Simulation summary

Task: estimate the HSE06 hybrid DFT result for the (101) surface of SrSc2In3 in P4/mmm, tetragonal (film thickness 6.9 Å).
Answer: computed band gap 0.00 eV

Q: What does r2SCAN meta-GGA give for a substitutional indium impurity at the tantalum site (InTa) in Ta2Co in I4/mcm, tetragonal (site fraction 1/16)?
A: The substitutional energy is 1.00 eV.

Q: What does r2SCAN meta-GGA give for Pd8ON15 in P1, triclinic (middle pair)?
A: The d_min(O–O) is 3.085 angstrom.

Task: estimate the r²SCAN+SOC result for the (100) surface of Sr3AsBi in Pmmn, orthorhombic (film thickness 9.6 Å).
Answer: E_vac − E_VBM 3.78 eV

Task: estimate the GGA-PBEsol result for Tl2LiMnH6 in P-3m1, trigonal.
Answer: net spin moment 0.20 μB per atom

Task: estimate the GGA-PBEsol result for CdZnSe2 in I-42d.
Answer: computed largest gap near E_F 0.780 eV and computed energy of the lowest unoccupied state relative to the highest occupied state 0.780 eV
In the lab, CdZnSe2 (alloy, F-43m) shows a band gap of 2.1 eV (experimental value quoted from Adachi's 2009 compilation).

Q: What does EAM (force field) give for CoCuAl2 in Fm-3m?
A: The bulk modulus B_0 is 80 GPa.

Task: estimate the r2SCAN meta-GGA result for a substitutional palladium impurity at the indium site (PdIn) in zinc blende indium antimonide in F-43m, cubic (site fraction 1/16).
Answer: computed energy of the lowest unoccupied state relative to the highest occupied state 0.000 eV

Q: What does GGA-PBEsol give for a neutral Mg vacancy in MgRh2Pt in P4/mmm (32-atom cell)?
A: The density of electronic states g(E) within roughly 0.4 eV on either side of the Fermi level is 0.977 states/eV per atom.

Task: estimate the r2SCAN meta-GGA result for a substitutional platinum impurity at the gallium site (PtGa) in rock salt gallium telluride in Fm-3m, cubic (site fraction 1/27) (remark: doubtful).
Answer: substitutional energy -0.80 eV

Task: estimate the CAM-B3LYP result for a substitutional titanium impurity at the bismuth site (TiBi) in SrBi2O6 in P-31m, trigonal (site fraction 1/6) (remark: doubtful: the run may have ended in a false, metastable or unconverged electronic or spin state).
Answer: computed largest gap near E_F 3.145 eV and computed energy of the lowest unoccupied state relative to the highest occupied state 0.000 eV
In the lab, undoped SrBi2O6 (P-31m) shows an optical gap of 2.0 eV (diffuse reflectance).

Q: What does r2SCAN meta-GGA give for Cs2ZnSnTeSe3 in Cm?
A: The electron effective mass is 0.58 mₑ.